formula; symmetry; system; functional; remark; result; experiment
LaCuSbO; No. 129; (100) face, film 4.1 angstroms in thickness; DFT (r2SCAN); -; work function 4.54 eV; -
GeSb2SeTe3; No. 8; isolated sheet, 1-layer; HSE06@PBE; -; computed smallest direct gap 0.766 eV; -
ordered Ta0.5Nb0.5P; No. 25; -; DFT (PBE); -; density of states within about 0.4 eV of the Fermi level 0.246 states/eV per atom; -
pyrite-type SiP2; No. 205; substitutional C on the P site (C_P), 1 of 16 replaced; DFT (PBEsol); -; substitution energy 1.96 eV; -
ordered Ta0.5Nb0.5Cl4; No. 5; -; DFT (LDA); doubtful: it includes the strain energy of another functional's geometry; formation energy -1.52 eV per atom; -
LaGdH6; No. 166; neutral antisite La on the Gd sublattice (La_Gd), 32 atoms per supercell, pure elements as reference; PET-OMat-S (machine-learned potential); -; formation energy -0.10 eV; -
ordered AlAs0.5Sb0.5; No. 160; (11-20) face, film 6.3 angstroms in thickness; r²SCAN+rVV10; -; computed smallest direct gap 0.375 eV; -
β-Nb3Br8; -; isolated sheet, 3 layers thick; DFT (LDA); -; work function 4.65 eV; -
ScAlO3; No. 148; neutral Al-site vacancy (V_Al), 40 atoms per supercell, pure elements as reference; DFT (r2SCAN); doubtful: it includes the strain energy of another functional's geometry; formation energy 13.32 eV; -
GeBi2Te4; No. 160; isolated sheet, 2 layers thick; r²SCAN+rVV10; doubtful; electron affinity 4.22 eV; -
GeSb2Te4; No. 160; -; HSE06@PBE; doubtful; "computed widest gap near the Fermi level 0.379 eV; computed gap between filled and empty levels 0.379 eV"; -
Sb2SSeTe; No. 6; isolated sheet, 3 layers thick; r²SCAN+D3(BJ); doubtful; electron affinity 4.36 eV; -
Cs2O; No. 166; (11-20) face, film 4.3 angstroms in thickness; DFT (PBE); -; ionization potential 2.10 eV; -
LiYAlSi2; No. 44; (100) face, film 6.0 angstroms in thickness; DFT (PBEsol); -; density of states within about 0.2 eV of the Fermi level 0.534 states/eV per atom; -
BaNi2PAs; No. 107; (100) face, film 7.9 angstroms in thickness; DFT (PBEsol); -; "mean distance to the nearest neighbour 2.414 Å; distance between the film's outermost nuclei 6.335 Å; shortest distance between two atoms 2.132 Å"; -
ordered Sc0.5Al0.5N; No. 166; (11-20) face, film 6.1 angstroms in thickness; SCAN; -; electron affinity 2.33 eV; -
GaAl4P5; I-4; -; HSE06@PBE; -; computed band gap 2.31 eV; -
Ba2Sr3CdO6; Pmm2; -; DFT (PBEsol); -; mean electron effective mass 0.42 electron masses; -
InGa2AlP4; No. 8; (010) face, film 4.0 angstroms in thickness; PBE0@PBE; -; computed band gap 3.41 eV; -
K2TiF6; No. 164; -; r²SCANh; -; computed smallest direct gap 6.595 eV; -
hcp Zr; -; (0001) face, film 10.2 angstroms in thickness; optB88-vdW; -; work function 3.76 eV; Zr (P63/mmc): work function 4.1 eV (thermionic emission)
Al5P3As2; Imm2; (100) surface, 7.9 Å film; RPBE; -; ionization potential 5.55 eV; -
AlBN2; P3m1; (11-20) surface, 8.6 Å film; r²SCAN+rVV10; doubtful: it includes the strain energy of another functional's geometry; surface energy 1.34 J/m²; -
ordered AlAs0.25P0.75; No. 221; -; PET-OMat-S (machine-learned potential); -; bulk modulus 88 GPa; -
ZnO; No. 136; -; DFT (PBE); -; computed smallest direct gap 0.837 eV; ZnO (P63mc): band gap 3.37 eV (300 K)
LiCd; -; (111) thin film, approximately 8 Å thick; DFT (PBEsol); -; work function 4.06 eV; -
YNbO4; P21; (100) surface, 10.2 Å film; DFT (PBE); -; computed band gap 2.73 eV; bulk YNbO4 (monoclinic fergusonite, C2/c): band gap 4.55 eV (powder, UV-vis diffuse reflectance)
SnPb3O4; -; sheet; r²SCAN+rVV10; doubtful; ionization potential 5.26 eV; -
ordered In0.5Ga0.5Te; No. 166; (11-20) face, film 4.3 angstroms in thickness; DFT (r2SCAN); -; ionization potential 5.49 eV; -
FeCu3; No. 123; -; SevenNet-l3i5 (machine-learned potential); without LO-TO splitting; highest zone-center phonon frequency 271 cm⁻¹; -
tsumoite (BiTe); -; neutral Bi-site vacancy (V_Bi) (site 1 of 3), 36-atom cell, Te-rich growth conditions; MACE-MPA-0+D3(BJ) (machine-learned potential); -; formation energy 0.81 eV; -
WP; No. 187; neutral W self-interstitial (W_i), 36 atoms/cell; DFT (PBE); -; density of states within about 0.4 eV of the Fermi level 0.428 states/eV per atom; -